DFT results

Ti3Ir2Ge3 (P-62m, #189) by DFT-PBEsol => density of electronic states g(E) within roughly 0.2 eV on either side of the Fermi level 0.731 states/eV per atom
YbWO4 (Cmmm) by DFT-r2SCAN => density of electronic states g(E) within roughly 0.2 eV on either side of the Fermi level 1.807 states/eV per atom, Voigt–Reuss–Hill shear modulus 70.07 GPa, VRH Young's modulus 185.2 GPa, ν_H 0.321, polycrystalline longitudinal sound velocity 5.407 km/s, transverse wave speed c_T in a polycrystalline solid 2.774 km/s
Y2AgGa (P4/mmm), on the lattice of Y2CuGa by PBEsol+SOC => density of electronic states g(E) within roughly 0.2 eV on either side of the Fermi level 0.711 states/eV per atom, average band velocity magnitude at E_F 3.349 10⁵ m/s
B4N2PAs (P3m1) by DFT (LDA) => density of electronic states g(E) within roughly 0.2 eV on either side of the Fermi level 0.063 states/eV per atom
LaAu4 (I4/mmm) by DFT-r2SCAN => density of electronic states g(E) within roughly 0.2 eV on either side of the Fermi level 0.319 states/eV per atom, Voigt–Reuss–Hill shear modulus 17.57 GPa, VRH Young's modulus 49.92 GPa, C11 147.1 GPa, C12 99.09 GPa, C13 79.04 GPa
YPd2Al3 (P6/mmm, #191) by LDA (VWN) => density of electronic states g(E) within roughly 0.2 eV on either side of the Fermi level 0.427 states/eV per atom
tetragonal Mn3Ga, [001] axis strained uniaxially by -1% by DFT-r2SCAN => density of electronic states g(E) within roughly 0.2 eV on either side of the Fermi level 0.523 states/eV per atom, average band velocity magnitude at E_F 3.284 10⁵ m/s, spin polarisation near the Fermi level -68.20 %, maximum atom-resolved spin moment 3.759 Bohr magnetons, energy difference ΔE with respect to the unstrained lattice 0.519 meV/atom, uniaxial stress σ (positive in tension) -1.178 GPa; vs expt.: unstrained Mn3Ga (I4/mmm): ordered moment 3 μB (powder, for Mn, neutron diffraction)
TiMo3B4 (Pmm2, #25) by HSEsol+SOC => density of electronic states g(E) within roughly 0.2 eV on either side of the Fermi level 0.276 states/eV per atom